1. H (space group P63/mmc): PBE0 theoretical energy gap 10.90 eV [experimental value: H2 (solid, P63/mmc): band gap 15.0 eV (solid molecular hydrogen)]
2. CMg3Te (space group Pm-3m), (001) biaxial strain, ε = -1.2%: GW (G₀W₀@PBE) theoretical energy gap 1.05 eV
3. Ir3SeTe5 (space group Cm), (010) biaxial strain, ε = +1.6%: PBE theoretical energy gap 0.00 eV
4. ClHgI (space group P-4m2): GW (G₀W₀@PBE) theoretical energy gap 1.51 eV
5. MgZnO2 (space group P3m1), P3m1 order with 17% unlike pairs: HSE06@PBE theoretical energy gap 3.24 eV [experimental value: MgZnO2 (alloy, P63mc): band gap 4.5 eV (film)]
6. C15 Mo2Zr: vdW-DF-cx theoretical energy gap 0.00 eV [experimental value: band gap 0 eV (Laves, a metal, no gap)]
7. alpha-OSn: PBE+D3 theoretical energy gap 0.21 eV [experimental value: band gap 0.7 eV (indirect, approximate)]
8. WZr (space group Cmmm): RPBE theoretical energy gap 0.00 eV
9. AlInO6Sc2 (space group R3), R3 ordering, 46% unlike pairs: LDA theoretical energy gap 4.01 eV
10. Ba2BiO6Ta (space group R-3), ε_[0001] = +1%, uniaxial: optB88-vdW theoretical energy gap 2.65 eV [experimental value: Ba2BiO6Ta (R-3): band gap 3.2 eV (film, 40 nm, optical absorption)]
11. GeO8SiZr2 (space group P-4m2): PBE0@PBE theoretical energy gap 7.13 eV
12. Li2TaNbO6 (space group R3), +2.4% uniaxial strain along [1-100], other dimensions held: PBEsol theoretical energy gap 3.36 eV
13. GeSe4Sn, two-dimensional structure, under an in-plane biaxial strain of +2.4%: PBE theoretical energy gap 0.36 eV
14. Se (space group R-3): HSE06 theoretical energy gap 2.07 eV [experimental value: band gap 1.9 eV (rhombohedral (Se6 rings))]
15. Sb2Te3 (space group R-3m), (0001) biaxial strain, ε = +1.5%: HSE06 theoretical energy gap 0.00 eV [experimental value: unstrained Sb2Te3 (rhombohedral, R-3m): band gap 0.3 eV]
16. AuI (space group P42/ncm): r2SCAN+rVV10 theoretical energy gap 1.65 eV